As measured, Na2[B(OH)4]Cl (P4/nmm) has a refractive index of 1.519 (at 589 nm, in the basal plane). At the r2SCAN shifted to the HSE06 gap level, tetragonal Na₂BO₄H₄Cl [P4/nmm] shows a long-wavelength refractive index of 1.52, a high-frequency dielectric constant of 2.31, a refractive index at 589 nm of 1.53, a birefringence in the long-wavelength limit of 0.006, a birefringence at a wavelength of 589 nm of 0.006 and a V-number of 71.
According to r2SCAN shifted to the HSE06 gap, trigonal ZnMgSeS [P3m1] has a long-wavelength refractive index of 2.20, a high-frequency dielectric constant of 4.86, a refractive index at 589 nm of 2.30, a birefringence in the long-wavelength limit of 0.027, a birefringence at a wavelength of 589 nm of 0.045 and a V-number of 16.
At the r2SCAN shifted to the HSE06 gap level, tetragonal AcNaF₄ [P4/mmm] shows a long-wavelength refractive index of 1.47, a high-frequency dielectric constant of 2.17, a refractive index at 589 nm of 1.48, a birefringence in the long-wavelength limit of 0.014, a birefringence at a wavelength of 589 nm of 0.014 and a V-number of 98.
At the r2SCAN+rVV10 shifted to the HSE06 gap level, hexagonal AlInSe₃ [P6₁] shows a long-wavelength refractive index of 2.52, a high-frequency dielectric constant of 6.33, a refractive index at 589 nm of 2.71, a birefringence in the long-wavelength limit of 0.019, a birefringence at a wavelength of 589 nm of 0.029 and a direct absorption edge (α = 1 μm⁻¹) of 2.82 eV.